DFT results

With SCAN, we obtain for HfSn3Se8 (I-42m) a density of states within about 0.4 eV of the Fermi level of 0.191 states/eV per atom.
Calculations on rock salt PbTe (Fm-3m) (biaxially strained by +0.8% in the (111) plane) with DFT (PBEsol) yield a volume of 33.5 Å³/atom. When unstrained PbTe (Fm-3m) is measured, the volume is 33.60 Å³/atom (diffraction).